Computed values

## As-site-doped GaAs (F-43m) with 3.4×10²⁰ O atoms per cm³ (1.56% of that sublattice), periodic charge-neutral doping, pristine r2SCAN lattice constants, SOC not included
TASK on r2SCAN geometries results
remark: not checked against measurements
L-valley energy relative to the conduction band minimum in the undoped host: 0.338 eV

## amorphous SiO$_{2}$ film surface with an areal OH density of 4.1/nm², (cyclopentadienyl)tris(dimethylamido)hafnium adsorbed on a full inhibitor layer of acetic acid (bound by AcOH + OH* → C2H3O2* + H2O; 3.4 per nm²), surface cell area 1.45 nm²
transition-state theory on r2SCAN+rVV10 results
remark: not checked against measurements; one patch of a glass that a learned potential made; the slab has a lower form; with estimated vibrations
Arrhenius E$_{des}$ for intact molecular desorption at 250 °C: 0.68 eV
base-10 logarithm of the Arrhenius A factor for non-dissociative desorption in s⁻¹ at 250 °C: 19.1
log10 of the first-order rate constant for molecular desorption in s⁻¹ at 150 °C: 11.0
log10 of the first-order rate constant for molecular desorption in s⁻¹ at 250 °C: 12.6

## HCl/a-InGaZnO$_{4}$ (coverage 7.7 nm⁻², clean starting surface), removal of one surface atom as ZnCl2(g), 1.16 nm² supercell
rev-vdW-DF2//r2SCAN+rVV10 results
remark: not checked against measurements; a rebuilt layer, which a real surface needn't reach; an upper bound; one patch of a glass that a learned potential made
E$_{removal}$ (easiest site found, any ligands from the surface): 1.80 eV

## Al$_{0.67}$Sc$_{0.33}$N (wurtzite), La content 16.7% of cation sites, (0001)-oriented film at -3% epitaxial strain, biaxial, one Al$_{24}$Sc$_{16}$La$_{8}$N$_{48}$ special quasirandom structure, uniform switching through the hexagonal layered (h-BN-type) phase
r2SCAN+rVV10 results
remark: this method missed its lab check; real films switch at far lower fields
E$_{c}$,int from the path's maximum slope, forward direction: 40.8 MV/cm
intrinsic switching field from the maximum slope of the energy path, backward: 37.9 MV/cm

## step in which adsorbed Ru(C$_{2}$H$_{5}$) and adsorbed O react to give adsorbed Ru(C$_{2}$H$_{4}$) and adsorbed OH on Ru(10$\bar{1}$5)
harmonic transition-state theory on optB88-vdW//rev-vdW-DF2 results
remark: the same calculation in rev-vdW-DF2 missed its lab check on barriers
lg(k$_{f}$/s⁻¹) at 200 °C, site-normalised, unit coverages: 1.0
lg(k$_{f}$/s⁻¹) at 300 °C, site-normalised, unit coverages: 3.1
lg(k$_{f}$/s⁻¹) at 400 °C, site-normalised, unit coverages: 4.7
log₁₀(k_−1/s⁻¹), reverse step, per site with θ = 1 for each reacting adsorbate, T = 300 °C: 2.7

## copper in Fm$\bar{3}$m, #225, exchange of a solute Cr atom with a neighboring Cu vacancy, d = 2.53 Å, Δ(x, y, z) = (0, 0.5, 0.5) in fractional coordinates
RPBE + a wind-force scattering model results
remark: the same calculation in r2SCAN missed its lab check
K (= Z*$_{w}$·ρ, j ∥ jump direction, negative along the electron flow): -146 μΩ-cm

## 4H-carborundum, C$_\text{i}$-Mg$_\text{Si}$ complex, 4H polytype, charge 0, on the Si site with 4 C at 1.88 to 1.89 Å and the C site with 4 Si at 1.88 to 1.90 Å, atom: C with 1 C at 1.24 Å, 2 Si at 1.88 to 1.91 Å and 1 Mg at 2.26 Å, part of the defect
r2SCAN ΔSCF results
remark: such values missed their lab check; less sure, as charge may have moved towards the hole
ΔE$_{B}$(C 1s) relative to the perfect-crystal C site average: 1.20 eV
final-state relaxation contribution to the C 1s BE shift from the perfect-lattice C site average: -0.05 eV

## copper diselenide in Pnnm, #58, cell edges c, a, b in order of increasing length
r²SCAN results
a-axis lattice constant: 5.027 Å
b: 6.190 Å
length of lattice vector c: 3.773 Å
experiment: a = 5.023, b = 6.196, c = 3.747 Å (diffraction, on the paper's own axes)